Computed values

wurtzite MgTe / GLLB-SC / mh* (harmonic average over directions): 0.552 m_0
NaI in Fm-3m, at 2 GPa / DFT-PBE / mh* (harmonic average over directions): 0.723 m_0 / Hill-averaged shear modulus GH: 11.12 GPa / polycrystalline Young's modulus (Hill): 28.91 GPa / second-order elastic constant C11: 49.94 GPa / second-order elastic constant C12: 11.16 GPa [experimental value: NaI (Fm-3m) at ambient pressure: shear modulus 8.4 GPa, Young's modulus 22 GPa, C12 9.12 GPa (single crystal, 300 K); NaI (rocksalt, Fm-3m) at ambient pressure: C11 30.2 GPa]
monoclinic ZrO2 / DFT-PBEsol (remark: doubtful) / mh* (harmonic average over directions): 2.684 m_0
CdTe, -1.5% uniaxial strain parallel to [001] / DFT-PBE / mh* (harmonic average over directions): 0.131 m_0 / strain energy Es: 0.576 meV atom⁻¹ / axial stress under uniaxial loading (tensile positive): -0.330 GPa [experimental value: unstrained CdTe (F-43m): hole mass 0.72 mₑ (of the heavy hole)]
YSc2AlN4 in Cmmm / DFT-r2SCAN / mh* (harmonic average over directions): 0.385 m_0
BN in F-43m, under an applied pressure of 6 GPa / DFT-PBEsol / mh* (harmonic average over directions): 0.517 m_0 / Hill-averaged shear modulus GH: 398.7 GPa / polycrystalline Young's modulus (Hill): 901.9 GPa / second-order elastic constant C11: 819.7 GPa / second-order elastic constant C12: 201.2 GPa [experimental value: BN (F-43m) at ambient pressure: C11 820 GPa; BN (cubic (c-BN), F-43m) at ambient pressure: shear modulus 405 GPa, C12 190 GPa; BN (zincblende, F-43m) at ambient pressure: Young's modulus 833 GPa]
rock salt CsH / DFT-r2SCAN / mh* (harmonic average over directions): 0.755 m_0
cubic BaF2 in Fm-3m, +3% uniaxial strain along [110] / DFT-PBE (remark: doubtful) / mh* (harmonic average over directions): 4.359 m_0
AlAs, under an applied pressure of 2 GPa / revPBE / mh* (harmonic average over directions): 0.251 m_0
rhombohedral perovskite KNbO3 / GLLB-SC (remark: doubtful) / mh* (harmonic average over directions): 1.756 m_0
ordered AlP0.5As0.5 in P-4m2, +2% (001) biaxial strain / WC / mh* (harmonic average over directions): 0.272 m_0
ceria (CeO2) in Fm-3m, -1.5% (001) biaxial strain / DFT-r2SCAN (remark: doubtful) / mh* (harmonic average over directions): 1.378 m_0
AlN, -2% (0001) biaxial strain / DFT-PBEsol / mh* (harmonic average over directions): 0.867 m_0 / Hill-averaged shear modulus GH: 122.0 GPa / polycrystalline Young's modulus (Hill): 310.3 GPa / second-order elastic constant C11: 418.5 GPa / second-order elastic constant C12: 167.3 GPa [experimental value: unstrained AlN (P63mc): shear modulus 131 GPa (ceramic, average over several tests, plate impact tests), Young's modulus 320 GPa (ceramic, 170 W/m/K grade substrate); unstrained AlN (wurtzite, P63mc): C11 402.5 GPa, C12 148.4 GPa]
ordered Ge0.5Si0.5C in P-4m2, +0.5% uniaxial strain parallel to [001] / GFN1-xTB (tight binding) / mh* (harmonic average over directions): 0.651 m_0 / strain energy Es: 0.210 meV atom⁻¹ / axial stress under uniaxial loading (tensile positive): 1.166 GPa
ZnO / DFT-PBEsol / mh* (harmonic average over directions): 0.409 m_0 / Hill-averaged shear modulus GH: 39.45 GPa / polycrystalline Young's modulus (Hill): 108.6 GPa / second-order elastic constant C11: 203.2 GPa / second-order elastic constant C12: 126.8 GPa [experimental value: hole mass 0.59 m_e (overall value), shear modulus 46.3 GPa (zincite, single crystal, 298 K, constant electric field), Young's modulus 122 GPa (hexagonal, polycrystal, 293 K), C11 206 GPa (wurtzite, 298 K), C12 121.1 GPa (single crystal)]
CuAu-ordered In0.5Ga0.5P, +1% (001) biaxial strain / rSCAN / mh* (harmonic average over directions): 0.194 m_0 / strain energy Es: 1.721 meV atom⁻¹ / mean in-plane normal stress in the tension-positive convention: 1.161 GPa
Cu2O in Pn-3m, -1.5% (001) biaxial strain / LDA (VWN) / mh* (harmonic average over directions): 0.364 m_0 [experimental value: unstrained Cu2O (cuprite, Pn-3m): hole mass 0.575 m_e (time-resolved cyclotron resonance)]
ordered Sc0.5Al0.5N in R-3m, -1.6% (0001) biaxial strain / DFT (LDA) / mh* (harmonic average over directions): 0.487 m_0 / strain energy Es: 9.282 meV atom⁻¹ / mean in-plane normal stress in the tension-positive convention: -10.10 GPa
Cs2AgSbCl6 double perovskite in Fm-3m / DFT-PBE / mh* (harmonic average over directions): 0.425 m_0
GaAs, under an applied pressure of 2 GPa / RPBE / mh* (harmonic average over directions): 0.101 m_0 [experimental value: GaAs (zinc blende, F-43m) at ambient pressure: hole mass 0.5 m_e]
hexagonal La2O3, -3.6% uniaxial strain parallel to [0001] / DFT-PBEsol / mh* (harmonic average over directions): 1.660 m_0 / strain energy Es: 5.828 meV atom⁻¹ / axial stress under uniaxial loading (tensile positive): -3.113 GPa
AlB2N2P in I-4m2 / WC / mh* (harmonic average over directions): 0.376 m_0
cubic BAs in F-43m, at 7.5 GPa / GLLB-SC / mh* (harmonic average over directions): 0.223 m_0
InBPSb in P3m1 / LAK / mh* (harmonic average over directions): 0.182 m_0